Calculated properties

| compound | symmetry | system | method | remark | result | measured |
|---|---|---|---|---|---|---|
| Cd2TiSnO6 | R3 | - | PBEsol | - | conduction-band effective mass 0.32 m_0 | - |
| WMoSe3Te | C2/m | - | PBE+D3(BJ) | - | avg. interlayer spacing 6.536 Å | - |
| WCrSe4 | P-6m2 | neutral missing Cr atom, supercell size: 24 atoms | PBE | doubtful: the moment doesn't fit the electron count, so bands are partly filled on this k-mesh | total magnetization of the cell 4.948 Bohr magnetons; maximum local spin moment 2.223 Bohr magnetons | - |
| (11-20)-oriented InAlPSb surface | R3m | 10.7 Å thick | LDA | doubtful: it includes the strain energy of another functional's geometry | specific surface energy 0.70 J m⁻² | - |
| BN | P-6m2 | nanosheet, N = 2 layers | HSE06 | - | calculated bandgap energy 5.74 eV | BN (P-6m2): optical gap = 6.15 eV (nanostructure, 1 layer, 4 K, deep-UV reflectance contrast) |
| stannite-type Cu2ZnSnS4 | - | neutral missing S atom, 32-atom host supercell, chemical potentials taken from the elemental phases | PBE | - | E_form 1.41 eV | - |
| (001)-oriented RhNi2Al3 surface | C2/m | 6.2 Å thick | PBEsol | - | mean density of states in a window of roughly ±0.2 eV centred on EF 0.459 states/eV per atom | - |
| WMoS3Te | Pm | - | rev-vdW-DF2 | - | hole conductivity effective mass (directional harmonic mean) 0.965 m_0; Voigt–Reuss–Hill shear modulus 34.17 GPa; modulus of elasticity (Hill average) 83.60 GPa; isotropic Poisson ratio (VRH) 0.223 | - |
| Pt | Fm-3m | (001) surface, 7.8 Å film | PBEsol | doubtful: it includes the strain energy of another functional's geometry | specific surface energy 2.23 J m⁻² | Pt (Fm-3m): mean surface energy = 2.28 J/m² (polycrystal) |
| Bi2Sb2Se2STe3 | - | nanosheet | r²SCAN | - | calculated bandgap energy 0.88 eV | - |
| WMoS2Se2 | Cm | neutral missing W atom, 36-atom host supercell, chemical potentials taken from the elemental phases | PBE | doubtful: it includes the strain energy of another functional's geometry | E_form 5.75 eV | - |
| β-Si3N4 | P63/m | (0001) surface, 7.3 Å film | HSEsol | - | calculated lowest direct bandgap 3.247 eV | bulk Si3N4 (γ, spinel, Fd-3m): band gap = 5.05 eV (direct) |
| WMo2S6 | Cm | nanosheet, N = 2 layers | PBE+D3(BJ) | doubtful | ionization energy 5.37 eV | - |
| Sb6SSe4Te4 | Cm | sheet, 2 layers | rVV10 | - | cleavage energy 0.42 J m⁻² | - |
| (11-20)-oriented GaAl3As3Bi surface | R3m | 6.2 Å thick | PET-OMat-S (machine-learned potential) | - | specific surface energy 0.52 J m⁻² | - |
| wurtzite ZnSe | P63mc | As substitutional on Se, +2% biaxial strain in the (0001) plane, 1/18 doping | HSE06 | - | calculated width of the largest electronic gap close to EF 1.880 eV; calculated energy of the lowest unoccupied state relative to the highest occupied state 0.104 eV; total magnetization of the cell 1 Bohr magnetons; maximum local spin moment 0.162 Bohr magnetons | undoped ZnSe (wurtzite, P63mc): band gap = 2.8 eV (300 K, direct) |
| CoNi3Al4 | R-3m | - | LDA | - | mean density of states in a window of roughly ±0.4 eV centred on EF 0.511 states/eV per atom | - |
| Pd3CuSn4 | P-3m1 | - | PBE | - | mean density of states in a window of roughly ±0.2 eV centred on EF 0.393 states/eV per atom | - |
| Sn2GeSe6 | R-3 | sheet, 2 layers | PBE+D3(BJ) | - | mean nearest-neighbour (NN) spacing 2.618 Å; thickness excluding van der Waals radii 9.080 Å; avg. interlayer spacing 5.952 Å | - |
| PdTeSe | P3m1 | neutral H at an interstitial site, supercell size: 27 atoms | PBEsol | - | maximum atomic displacement in the host lattice 0.385 Å | - |
| CrI2 | Cmc21 | nanosheet, 1 monolayer | PBE+U | - | magnetic moment per atom 1.33 μ_B/atom | - |
| Hf3ZrS4Se4 | P3m1 | sheet, 2 layers | PBE | - | electron affinity 5.20 eV | - |
| PtS2 | P-3m1 | sheet, 2 layers | PET-MAD-S 1.6+D3(BJ) (machine-learned potential) | - | cleavage energy 0.50 J m⁻² | - |
| (100)-oriented Ti3CN2 surface | C2/m | 4.5 Å thick | PBEsol | - | specific surface energy 3.69 J m⁻² | - |